DFT results

We ran r2SCAN-L on Ag8 Pd1 (space group I4/mmm, No. 139) and found that its density of states within about 0.2 eV of the Fermi energy is 0.257 states/eV per atom.
When Be1 Hg1 S2 (space group Cm, No. 8) is calculated with DFT (PBEsol) (remark: without LO-TO splitting), the highest optical phonon frequency at Γ is 555 cm⁻¹.
We ran r2SCAN+D3(BJ)-ATM on F1 H1 O1 Zn1 (space group R3m, No. 160) (initial symmetry: Cm (No. 8)) and found that its minimum optical phonon frequency ω_min at the Γ point (imaginary modes negative) is 165.0 cm⁻¹, its average high-frequency dielectric constant is 2.582, its n_avg (long-wavelength limit, mean over directions) is 1.607 and its n_e − n_o is -0.064.
When Hf3Rh (space group Fm-3m) is calculated with DFT (r2SCAN), the formation energy is -0.17 eV per atom.
We ran r2SCAN+D3(BJ) on Al1 N1 Ti2 (space group P6_3/mmc, No. 194) (under biaxial strain of -0.5% in the (0001) plane) and found that its density of states within about 0.2 eV of the Fermi energy is 0.444 states/eV per atom, its strain energy is 0.765 meV/atom and its average in-plane normal stress (+ tensile, − compressive) is -1.893 GPa.
We ran WC on Ba2 O4 Pd1 (space group Cmmm, No. 65) and found that its cell volume per atom is 19.3 Å³/atom.
We ran PET-OMAD-S (machine-learned potential) on Rh10SnPb (space group C2/m) and found that its Hill shear modulus is 103.8 GPa, its Young's modulus (Voigt–Reuss–Hill average) is 270.2 GPa, its highest Γ-point phonon frequency of the simulation cell is 232.3 cm⁻¹, its excess enthalpy over a mechanical mixture of Cmmm Rh5Sn and Cmmm Rh5Pb is 3.040 meV/atom, its VRH Poisson's ratio is 0.301 and its isotropic aggregate V_P is 5.334 km/s.
We ran DFT (r2SCAN) on MnFe2Ni3 (space group P2/m) (remark: doubtful: it relaxed to a cell whose proportions differ from the given one's by over 8%) and found that its cell volume per atom is 11.6 Å³/atom.
We ran r2SCAN+D3(BJ) on Se8 Sn3 Zr1 (space group P2/m, No. 10) (at the lattice parameters of VSn3Se8) and found that its minimum optical phonon frequency ω_min at the Γ point (imaginary modes negative) is 28.05 cm⁻¹.
When In2Al5As6P (space group R3m) is calculated with hybrid DFT (HSE06), the calculated band-gap energy is 1.68 eV.
When Hf2 In1 (space group P6_3/mmc, No. 194) is calculated with DFT (PBEsol), the density of states within about 0.4 eV of the Fermi energy is 0.971 states/eV per atom, the Hill shear modulus is 52.18 GPa, the Young's modulus (Voigt–Reuss–Hill average) is 136.2 GPa, the elastic stiffness c11 is 193.9 GPa, the elastic stiffness c12 is 111.8 GPa and the elastic stiffness c13 is 51.97 GPa.
We ran DFT (r2SCAN) on zinc-blende AlP (space group F-43m, No. 216) (under biaxial strain of -0.8% in the (111) plane) and found that its strain energy is 1.701 meV/atom and its average in-plane normal stress (+ tensile, − compressive) is -1.669 GPa.
We ran DFT (r2SCAN) on Be4 Cd1 S1 Se4 (space group I-4m2, No. 119) and found that its mass density is 4.438 g/cm³, its average nearest-neighbor distance ⟨d_NN⟩ is 2.255 Å, its unit-cell parameter a is 3.699 Å, its unit-cell edge length c is 27.14 Å and its average Be-site bond length (4 nearest neighbors) is 2.226 Å.
We ran hybrid DFT (HSE06) on ordered Cs0.5Na0.5CdAs (space group P-3m1, No. 164) and found that its calculated band-gap energy is 0.64 eV.
We ran hybrid DFT (HSE06) on ZnS (space group P63mc) (-0.5% uniaxial strain along [1-100]) and found that its unit-cell edge length c is 50.18 Å, its mass density is 4.061 g/cm³, its average nearest-neighbor distance ⟨d_NN⟩ is 2.345 Å, its shortest Zn nearest-neighbour distance is 2.345 Å, its maximum first-shell Zn–neighbour separation r_max is 2.352 Å and its ⟨ε_⊥⟩ is 0.143 %. In the lab, unstrained ZnS (16-layer polytype, P63mc) shows a = 3.82, c = 50.08 Å (diffraction). In the lab, unstrained ZnS (phase not stated) shows a density of 4.1 g/cm³.
When Ge3 Si1 Sn2 (space group P3m1, No. 156) is calculated with DFT (PBEsol), the density of states within about 0.2 eV of the Fermi energy is 0.064 states/eV per atom, the Hill shear modulus is 35.15 GPa, the Young's modulus (Voigt–Reuss–Hill average) is 87.99 GPa, the elastic stiffness c11 is 108.1 GPa, the elastic stiffness c12 is 36.09 GPa and the elastic stiffness c13 is 30.65 GPa.
We ran DFT (r2SCAN) on As1 Bi3 Ga1 In3 (space group R3m, No. 160) (at the lattice parameters of In3GaAsSb3) and found that its average nearest-neighbor distance ⟨d_NN⟩ is 2.696 Å and its average Bi-site bond length (4 nearest neighbors) is 2.782 Å.
When TiPdNiGa (space group F-43m) is calculated with hybrid DFT (HSE06), the density of states within about 0.2 eV of the Fermi energy is 0.612 states/eV per atom and the mean Fermi velocity ⟨v_F⟩ is 3.712 10⁵ m/s.
We ran DFT (PBEsol) on chalcopyrite MgSnAs2 and found that its cell volume per atom is 27.6 Å³/atom.
When zinc-blende SiGe (space group F-43m) (+2.25% uniaxial strain along [110], other dimensions held) is calculated with hybrid DFT (HSE06), the calculated band-gap energy is 1.00 eV. As measured, Si0.5Ge0.5 (alloy, amorphous) has an optical gap of 1.43 eV (film, hydrogenated a-Si,Ge:H, about 50 at.% Ge, magnetron sputtered, Tauc plot).
We ran rVV10 on Cl6 In1 P1 (space group P312, No. 149) and found that its minimum optical phonon frequency ω_min at the Γ point (imaginary modes negative) is -37.68 cm⁻¹.
When alpha-Ti (space group P63/mmc) (-1.2% biaxial strain in the (10-10) plane) is calculated with TM, the density of states within about 0.2 eV of the Fermi energy is 1.033 states/eV per atom, the mean Fermi velocity ⟨v_F⟩ is 2.884 10⁵ m/s, the strain energy is 4.440 meV/atom and the average in-plane normal stress (+ tensile, − compressive) is -2.695 GPa.
When cubic BAs (uniaxial strain ∥ [001]: -3%) is calculated with DFT (PBEsol) (remark: without LO-TO splitting), the highest optical phonon frequency at Γ is 702 cm⁻¹. Experimentally, unstrained BAs (zinc blende, F-43m) has a highest zone-centre phonon of 697.7 cm⁻¹ (single crystal, Raman spectroscopy).
When O2 Si1 (space group Cc, No. 9) (under biaxial strain of +1.6% in the (010) plane) is calculated with HSE06+BSE, the lowest direct exciton binding energy is 1.326 eV and the n(589 nm) with excitonic effects is 1.528. Measurements on unstrained O2 Si1 (tridymite, Cc) find a refractive index of 1.47 (at 589 nm, average over directions). Measurements on unstrained O2 Si1 (α-quartz, P3121) find an exciton binding energy of 0.6 eV (single crystal, approximate, absorption edge minus first exciton peak).
We ran PET-OMAD-S (machine-learned potential) on Ga4AsP3 (space group Cm) and found that its cell volume per atom is 20.7 Å³/atom.
We ran HSE06+D3(BJ) on Ga1 Ge1 Sb1 Se1 (space group P3m1, No. 156) and found that its calculated minimum vertical band gap is 0.466 eV and its m_h* (harmonic average over directions) is 0.156 m_e.
When Al3 Ga4 N7 (space group R3m, No. 160) is calculated with PET-OMAD-S (machine-learned potential) (remark: without LO-TO splitting), the highest optical phonon frequency at Γ is 790 cm⁻¹.
We ran SevenNet-l3i5 (machine-learned potential) on B2 Cd1 O4 (space group Cccm, No. 66) and found that its formation energy is -1.91 eV per atom.
We ran WC on Mo1 N1 Ti1 (space group P4/nmm, No. 129) and found that its density of states within about 0.2 eV of the Fermi energy is 0.617 states/eV per atom.
When B1 Nb1 W1 (space group Cmcm, No. 63) is calculated with TM, the formation energy is -0.58 eV per atom.
When BaSnBiTaO6 (space group Cm) is calculated with hybrid DFT (HSE06), the calculated band-gap energy is 3.34 eV.
When C1 Ge1 Sc2 (space group P6_3/mmc, No. 194) is calculated with DFT (PBEsol), the bulk modulus is 109 GPa.